Computed values

| compound | symmetry | system | method | remark | ionization potential [eV] | observed |
|---|---|---|---|---|---|---|
| (100) beta-NaFeO2-type lithium thiogallate surface | - | film thickness 6.5 Å | PBE+D3(BJ) | - | 6.02 | - |
| ordered Cd0.5Hg0.5Te | - | slab cut parallel to the (11-20) plane, thickness ≈ 7 Å, indexed as {110} in the underlying cubic cell, Se substituted for the outermost Te | GGA-PBE | - | 5.45 | - |
| (11-20) ordered Mg0.5Cd0.5Te surface | R3m, rhombohedral | film thickness 9.2 Å | HSE06 | - | 6.08 | - |
| alpha-germanium monosulfide | - | isolated sheet, 3-layer-thick film | HSE06@PBE | - | 5.28 | GeS (orthorhombic (GeS-type, Pnma)): ionisation energy 5.7 eV (photoemission) |
| (001) beta-silver telluride surface | P2_1/c, monoclinic | film thickness 15.5 Å | r2SCAN+D3(BJ) | - | 4.32 | - |
| (100) Ga2InAs3 surface | Imm2, orthorhombic | film thickness 6.1 Å | GGA-PBE | - | 4.97 | - |
| orthorhombic germanium selenide | - | isolated sheet, 2-layer-thick film | RPBE | - | 4.46 | GeSe (orthorhombic layered, Pnma): ionisation energy 5.48 eV (XPS) |
| rutile HfO2 | P42/mnm | (001) surface, 8.0 Å film | PBE0@PBE | - | 6.82 | - |
| (100) ordered Sn0.25Si0.75 surface | Pmma, orthorhombic | 7.9 Å thick hydrogen-passivated film | revPBE | - | 4.64 | - |
| (010) Ge2ScSbTe5 surface | Cm, monoclinic | film thickness 8.9 Å | r²SCAN | - | 4.74 | - |
| Nb2O5 (niobium pentoxide) | Pmmn, orthorhombic | (010) slab, film thickness 12.9 Å | HSE06@PBE | - | 6.96 | Nb2O5 (phase not stated): ionisation energy 7.79 eV |
| Cs2SnI6 (cesium tin(IV) iodide) | Fm-3m, cubic | (111) slab, film thickness 20.9 Å | PBE0@PBE | - | 6.79 | Cs2SnI6 (Fm-3m): ionisation energy 5.92 eV (approximate value, X-ray photoelectron spectroscopy) |
| SnGeS2Se2 | - | sheet | PBE+D3(BJ) | - | 5.78 | - |
| GeSiO4 | Cmmm | (100) surface, 12.3 Å film | r2SCAN+D3(BJ)-ATM | - | 8.42 | - |
| WSSe | P-3m1 | sheet, 3 layers | r²SCAN | doubtful | 5.42 | - |
| (11-20) GaIn2AsSb2 surface | P3m1, trigonal | film thickness 4.4 Å | GGA-PBEsol | - | 4.91 | - |
| Al5GaSb6 | Cm | (010) surface, 6.6 Å film | PBE+D3(BJ) | - | 4.70 | - |
| SnO2 (tin dioxide) | P3_221, trigonal | (0001) slab, film thickness 10.6 Å | GGA-PBE | - | 7.47 | SnO2 (P42/mnm): ionisation energy 7.9 eV |
| (010) H-lanthanum borate surface | - | film thickness 5.1 Å | GGA-PBE | - | 6.51 | - |
| cubic K2PtBr6 | Fm-3m | (111) surface, 11.5 Å film | GGA-PBE | - | 6.24 | - |
| InGaNAs | - | (11-20) film, about 7 Å thick (on the ordered crystal's own axes), with Sb for the outermost As | GGA-PBEsol | - | 4.41 | - |
| KScBr4 | Cmmm | (010) surface, 21.2 Å film | HSE06 | - | 7.59 | - |
| ordered Sc0.5In0.5N | - | slab cut parallel to the (11-20) plane, thickness ~7 Å, Al replacing the outermost Sc atoms | RPBE | - | 5.43 | - |
| (110) ordered Mg0.5Zn0.5O surface | P4/mmm, tetragonal | film thickness 8.4 Å | GGA-PBEsol | - | 4.45 | - |